Calculated properties

Ag2ZnO2 [P4_12_12, No. 92] by r2SCAN meta-GGA -> net magnetic moment μ 0.00 μB/atom
Tl3FeS4 [C2, No. 5] by r2SCAN meta-GGA (remark: the magnetic order is undecided) -> maximum on-site magnetic moment 3.62 μB, saturation magnetisation μ_0M_s 0.00 T
calcium monoaluminate [R3, No. 146] by r2SCAN meta-GGA -> formation enthalpy -3.18 eV per atom; vs experiment: CaAl2O4 (P21/c): formation enthalpy -2320 kJ/mol (298 K, thermochemical tables)
LaYTi2O5S2 [P4/nmm] by r2SCAN meta-GGA -> static k value 63.9
ordered AlTiTa0.625Nb0.375O6 [P1, No. 1] by r2SCAN with the gap of HSE06, with independent particles -> film extinction coefficient at 193 nm 1.16, film refractive index at 193 nm 2.26
CuSc7In6Se14 [R3, No. 146] by a learned potential, harmonic, on a structure that the potential relaxed and DFT didn't -> minimum optical mode frequency at Γ from a machine-learning force field (MLFF, imaginary modes negative) 39 cm^-1, maximum phonon frequency at Γ from a machine-learned interatomic potential (no NAC) 287 cm^-1, lowest cell-doubling zone-boundary phonon frequency (MLIP, imaginary modes shown as negative) 29 cm^-1, largest imaginary phonon frequency from a machine-learning potential (given as negative, 0 if none) 0 cm^-1, upper limit of the phonon spectrum predicted by an ML potential 307 cm^-1, mean phonon frequency ⟨ω⟩ (MLIP) 132 cm^-1
Nowotny–Juza LiCdAs by TASK -> computed E_g^dir − E_g (TASK) 0.00 eV
CuHg2GaTe4 [I-42m] by r2SCAN+rVV10 -> ρ 7.08 g/cm3, energy above the convex hull of competing phases 13 meV per atom, crystal binding energy relative to isolated atoms 2.56 eV per atom
CaLaHOCl2 [P4/nmm, No. 129] by r2SCAN meta-GGA -> net magnetic moment μ 0.00 μB/atom
ScZrNb4Cu3 [Fmmm] by r2SCAN meta-GGA -> net magnetic moment μ 0.00 μB/atom
LiNbWO2Cl4 [Cm, No. 8] by a learned potential, on a structure that the potential relaxed and DFT didn't -> V_MLIP (MLIP-relaxed geometry, not DFT-relaxed) 18.04 Å^3/atom, MLIP formation energy (MLIP-relaxed structure, no DFT relaxation) -1.677 eV per atom, MLP-predicted formation energy with respect to competing phases for a structure relaxed by the MLP only, without DFT 181 meV per atom
CdZnSb3As [P21/c] by r2SCAN meta-GGA -> ρ 5.50 g/cm3, energy above the convex hull of competing phases 14 meV per atom, crystal binding energy relative to isolated atoms 2.28 eV per atom